Simulation summary

- ZrSi₂N₄ (P2₁/m, #11): PET-OMAD-S (machine-learned potential) ΔHf -1.2 eV atom⁻¹
- ScYAlN3 (Cc): PBEsol (remark: doubtful: it includes the strain energy of another functional's geometry) ΔHf -1.6 eV atom⁻¹
- HfZrC₂ (P4/mmm, #123), neutral vacant C site (next to 4 Hf and 2 Zr), supercell size: 32 atoms: r2SCAN mean radial displacement of the defect's first coordination shell (positive outward) 0.085 Å, largest host-atom relaxation distance 0.093 Å
- ZnGe₂SiTe₂ (R3m, #160), 2D sheet, layer number N = 1: LDA energy of cleavage 0.5 J/m^2
- ThTe₂I₂ (C2/m, #12), 2D sheet, 3-layer stack: HSE06 CBM depth below vacuum 4.2 eV
- LiSrTiH₆ (F-43m, #216): r2SCAN+rVV10 largest local spin magnetic moment μ_spin 0.519 μ_B
- W₂GeSi₃(010) slab (Amm2, #38), t_film = 9.1 Å: PBE work function φ 4.5 eV
- Ni₂Cu₃ (Immm, #71): MACE-MPA-0 (machine-learned potential) bulk modulus B 149 GPa
- α-quartz GeO2 (P3221), neutral F interstitial, 27-atom cell, Ge-rich: SevenNet-l3i5+D3(BJ) (machine-learned potential) defect formation enthalpy ΔHf 0.1 eV
- Al₃In₂As₃Sb₂ (Cm, #8): PBEsol energy relative to the composition-weighted average of In₅As₃Sb₂ and Al₅As₃Sb₂ in their Cm forms 12.34 meV/atom, mh* (harmonic average over directions) 0.110 m0
- TiSiO₄(100) slab (Cmmm, #65), t_film = 15.7 Å: PBE CBM depth below vacuum 6.6 eV
- PtPd₂Hg(010) slab (C2/m, #12), t_film = 8.7 Å: PBE work function φ 4.8 eV
- K, (0001) film, about 8 Å thick, with Na for the outermost K: r2SCAN+D3(BJ) DOS near EF (about ±0.2 eV) 0.751 states/eV per atom
- NiAs-type VP: PBE (remark: doubtful: it includes the strain energy of another functional's geometry) ΔHf -0.8 eV atom⁻¹ [experimental value: formation enthalpy -255.2 kJ/mol (298 K, relative to red phosphorus)]
- α-Bi₂Se₃: LDA cell volume per atom 28 Å³ per atom [experimental value: volume 28.38 Å³/atom (diffraction)]
- α-NaFeO2-type KBiS₂(10-10) slab, t_film = 7.2 Å: r2SCAN surface energy σ 0.5 J/m^2
- V₂TaNbO₈ (C222, #21): SCAN (remark: doubtful: it includes the strain energy of another functional's geometry) ΔHf -2.8 eV atom⁻¹
- ilmenite-type LiTaO₃: PBEsol mh* (harmonic average over directions) 1.710 m0, maximum phonon frequency at Γ (simulation cell) 776.5 cm^-1
- RuNiSi₂ (P2₁, #4): PET-OMat-S (machine-learned potential) bulk modulus B 211 GPa
- half-Heusler TiPtGe (F-43m), Co substituting for Pt, 1 in 8: PBE theoretical widest band gap in the vicinity of the Fermi level 0.842 eV, theoretical energy gap between occupied and unoccupied states 0.000 eV
- gray As (R-3m, #166), 2D sheet, 2-layer stack: r2SCAN+rVV10 valence band maximum below the vacuum level 4.3 eV
- In₄GaP₅ (Cm, #8), neutral interstitial Ga, 30-atom cell, μi = μi(pure element): LDA (remark: doubtful: it includes the strain energy of another functional's geometry) defect formation enthalpy ΔHf 2.3 eV
- Au₃In(100) slab (Pmmn, #59), t_film = 9.4 Å: LDA (remark: doubtful: it includes the strain energy of another functional's geometry) surface energy σ 1.0 J/m^2
- rhombohedral InSe, 2D sheet, layer number N = 1: PBE+D3(BJ) CBM depth below vacuum 4.4 eV [experimental value: InSe (layered, R3m): electron affinity 4.45 eV (few layers)]
- InAlP₂(010) slab (Pmc2₁, #26), t_film = 6.9 Å: PBEsol valence band maximum below the vacuum level 5.5 eV
- CdBr2, sheet: PBEsol CBM depth below vacuum 3.9 eV
- Al₂AsSb (P-4m2, #115), substitutional Se impurity at the Sb site, site fraction 1/8: PBEsol ΔE_sub -0.4 eV
- LaYSi (I4/mmm), (100) surface, 8.9 Å film: PET-MAD-S 1.6 (machine-learned potential) surface energy σ 1.0 J/m^2
- B2 LiPd, substitutional Pt impurity at the Pd site, site fraction 1/16: r2SCAN DOS near EF (about ±0.4 eV) 0.306 states/eV per atom
- BiSbTe₃ (R-3m, #166), 2D sheet, layer number N = 1: LDA CBM depth below vacuum 4.5 eV
- Sc₂S₂Se(100) slab (I-4m2, #119), t_film = 3.8 Å: LDA CBM depth below vacuum 4.7 eV
- Ti2GeSiO8 (C2): PBEsol mean electronic dielectric constant ε∞ 2.695, mean long-wavelength refractive index 1.641